Calculated properties

We ran r²SCAN on CuSi2P3 (Cmc21) and found that its energy of formation is -0.23 eV per atom. When Li4LaMg4Al4 (I4/mmm) is calculated with GGA-PBE, the density is 2.37 g/cm³, the cohesive energy is 2.49 eV/atom and the states at Fermi level is 0.48 per eV per atom. When NaAuTe (P63/mmc) (non-spin-polarized) is calculated with r²SCAN+rVV10, the density is 7.47 g/cm³, the cohesive energy is 3.05 eV/atom and the states at Fermi level is 0.03 per eV per atom. When MnAs2O7 (C2) is calculated with r²SCAN, the volume is 11.6 Å³ per atom. When CsI (B2 (CsCl-type), Pm-3m) is measured, the band gap is 6.3 eV. We ran HSE on CsI (P63/mmc) and found that its calculated band gap is 4.66 eV. When Na13Zn4As3 (P-6m2) is calculated with GGA-PBE, the net moment is 0.00 μB per atom. We ran GGA-PBE on TlNiCl3 (P63/mmc) and found that its net moment is 0.00 μB per atom. When high-temperature Tl3PbBr5 is calculated with r²SCAN+rVV10, the energy of formation is -0.99 eV per atom. When HgMoO4 (C2/c) is calculated with an optimally tuned hybrid with spin-orbit coupling, the calculated band gap is 3.93 eV. When ScPt2In (Fm-3m) is calculated with GGA-PBE, the shear modulus is 26.1 GPa. When perovskite CaZrS3 is calculated with r²SCAN, the volume is 22.3 Å³ per atom. We ran r²SCAN on RbScCr2O8 (C2/m) and found that its net moment is 0.00 μB per atom. Measurements on MnPtSn (F-43m) find an ordered moment of 3.52 μB (cubic half-Heusler, for Mn, 2 K, powder neutron diffraction) and a net moment of 1.14 μB/atom. We ran GGA-PBE on half-Heusler MnPtSn (F-43m) and found that its largest atomic moment is 3.75 μB, its magnetisation is 0.71 T, its size of the spin polarisation at Fermi level is 28 % and its lead of parallel spins over the best other order is 71 meV per magnetic atom. We ran r²SCAN on CuFeBr4 (P-42c) and found that its energy of formation is -0.64 eV per atom. We ran r²SCAN+U+rVV10 on LiMnPO4·3H2O (P3) (remark: the magnetic order is undecided) and found that its net moment is 0.00 μB per atom. When SrFeH8 (P4/nmm) is calculated with r²SCAN, the energy of formation is -0.21 eV per atom. When K3HgCl3 (Pm-3m) is calculated with r²SCAN+rVV10, the volume is 35.4 Å³ per atom. We ran r²SCAN+U on KV3O5 (P21) and found that its largest atomic moment is 1.50 μB, its magnetisation is 0.00 T and its lead of parallel spins over the best other order is -31 meV per magnetic atom. We ran r²SCAN on Cr2TiO5 (C2/c) and found that its shear modulus is 112 GPa and its Young's modulus is 285 GPa. We ran GGA-PBE on Sc2SnS (R-3m) and found that its density is 4.78 g/cm³, its energy above competing phases is 28 meV/atom, its cohesive energy is 4.86 eV/atom and its states at Fermi level is 0.65 per eV per atom. We ran r²SCAN+D4 on ZrNbI4Br (P-1) (remark: the crystal is unstable) and found that its energy to give off solid I is 0.85 eV per I atom. When Li2ZnO2 (Fdd2) is calculated with r²SCAN, the density is 3.79 g/cm³, the energy above competing phases is 40 meV/atom and the cohesive energy is 3.89 eV/atom. We ran r²SCAN+U on Mg2Ni5O4F6 (R-3m) (remark: the magnetic order is undecided) and found that its largest atomic moment is 1.70 μB and its magnetisation is 0.13 T. When E-phase TiNiSi is calculated with GGA-PBEsol, the mean linear thermal expansion at 300 K in the full quasi-harmonic approximation by PBEsol is 8.6 10⁻⁶/K and the share of the positive part of the expansion at 300 K that modes with a negative Grüneisen parameter cancel, by PBEsol is 0.0 %.